DFT-LDA predicts that tetragonal CoCuAl2 (P4/mmm, tetragonal) has a total magnetic moment per atom of 0.0 μB/atom.

RPBE gives orthorhombic PdNiAg2 (Pmmm, orthorhombic) (biaxially strained by +0.8% in the (010) plane) a total magnetic moment per atom of 0.1 μB/atom.

DFT (PBE) gives AuBe5-type HfNi5 (external pressure of 10 GPa) a total magnetic moment per atom of 0.1 μB/atom.

TPSS gives monoclinic RhPt2Pd2Au3 (P2/m, monoclinic) (remark: doubtful) a total magnetic moment per atom of 0.2 μB/atom.

DFT-LDA predicts that tetragonal ReMn5Pt2 (P4/mmm, tetragonal) has a total magnetic moment per atom of 0.3 μB/atom.

WC gives Ni4MnCu3 (I4/mmm) a total magnetic moment per atom of 0.6 μB/atom.

LDA+U gives rutile vanadium(IV) oxide a total magnetic moment per atom of 0.3 μB/atom.

DFT-LDA predicts that L12 MnZn3 (Pm-3m, cubic) (with the lattice vectors of TiZn3) has a total magnetic moment per atom of 0.7 μB/atom.

DFT (r2SCAN) gives Ta2VO6 (P42/mnm) (spins ferromagnetic) a total magnetic moment per atom of 0.3 μB/atom.

DFT (PBE) gives tetragonal EuPd2PAs (P4mm, tetragonal) a total magnetic moment per atom of 1.4 μB/atom.

DFT (r2SCAN) gives cubic Fe7Co (Im-3m, cubic) a total magnetic moment per atom of 2.5 μB/atom.

DFT (PBEsol) predicts that tetragonal ErSbO4 (I-4m2, tetragonal) has a total magnetic moment per atom of 0.5 μB/atom.

PBE0 predicts that LiCoF4 (P21/c) (-2% uniaxial strain along [100]) (remark: not the ground state) has a total magnetic moment per atom of 0.7 μB/atom.

HSE03 predicts that trigonal TaTi2MoCN3 (P3m1, trigonal) (with the lattice vectors of TaMoW2CN3) has a total magnetic moment per atom of 0.2 μB/atom.

DFT (r2SCAN) predicts that rhombohedral Cd3Mn2Te5 (R-3m, rhombohedral) (ferromagnetic order) has a total magnetic moment per atom of 1.0 μB/atom.

DFT (r2SCAN) gives SrCo2 (Fd-3m) a total magnetic moment per atom of 0.9 μB/atom.

DFT (PBE) predicts that trigonal VSi2C2Sn (P3m1, trigonal) has a total magnetic moment per atom of 0.2 μB/atom.

DFT-LDA predicts that B2 cobalt monosilicide (remark: doubtful) has a total magnetic moment per atom of 0.1 μB/atom.

DFT (PBEsol) gives rhombohedral Mn3SO6 (R3, rhombohedral) a total magnetic moment per atom of 0.5 μB/atom.

DFT (PBEsol) gives B20 manganese silicide (P2_13, cubic) (biaxially strained by -2.4% in the (001) plane) a total magnetic moment per atom of 0.4 μB/atom. In the lab, unstrained MnSi (cubic B20, P213) shows a saturation moment per atom of 0.2 μB (single crystal, SQUID magnetometry).

DFT-LDA gives hexagonal Ru3Co3Al2 (P-6m2, hexagonal) a total magnetic moment per atom of 0.4 μB/atom.

rev-vdW-DF2 predicts that rhombohedral chromium(III) bromide (-1.5% strain along [1-100], no Poisson relaxation) has a total magnetic moment per atom of 0.8 μB/atom. Measurements on unstrained CrBr3 (BiI3 type, R-3) find a saturation moment per atom of 0.75 μB (saturation magnetization, easy axis c).

rev-vdW-DF2 gives hexagonal FeNbSe4 (P-6m2, hexagonal) (uniaxial strain ∥ [11-20]: +1.5%) a total magnetic moment per atom of 0.2 μB/atom.

DFT-LDA predicts that RuIr (Pm-3m) has a total magnetic moment per atom of 0.0 μB/atom.